Simulation summary

Calculations on the (001) facet of molybdenum cobalt sulfide (Mo₂CoS₄) (space group C2/m, #12) (5.4 Å thick layer) with r²SCAN yield a workfunction of 5.18 eV. With PBEsol, we obtain for a neutral vacancy on the bismuth sublattice in a sheet of bismuth telluride (Bi₂Te₃) (cell size N_atoms = 35) (remark: doubtful) a workfunction of 5.27 eV. With PBE, we obtain for the (010) facet of ordered NiGe₀.₅Si₀.₅ (space group P2₁/m, #11) (5.1 Å thick layer) a workfunction of 4.51 eV. With RPBE, we obtain for a (0001) thin film of Ag (approximately 7 Å thick, with Cu on the outermost Ag sites) a workfunction of 4.35 eV. Calculations on the (010) facet of cobalt nickel germanide (CoNiGe₂) (space group Pmc2₁, #26) (11.7 Å thick layer) with r²SCAN yield a workfunction of 4.40 eV. Calculations on the (110) facet of Fe₂RhCo intermetallic (space group P4/mmm, #123) (4.1 Å thick layer) with PW91 yield a workfunction of 4.52 eV. With PBE, we obtain for the (100) facet of NbV intermetallic (space group Cmmm, #65) (9.6 Å thick layer) a workfunction of 3.60 eV. With PBE, we obtain for the (10-10) surface of PtTe2 (space group P-3m1) (7.0 Å film) a workfunction of 4.93 eV. In experiments on PtTe2 (1T, P-3m1), the work function is 4.65 eV (single crystal, (001) face, ultraviolet photoelectron spectroscopy).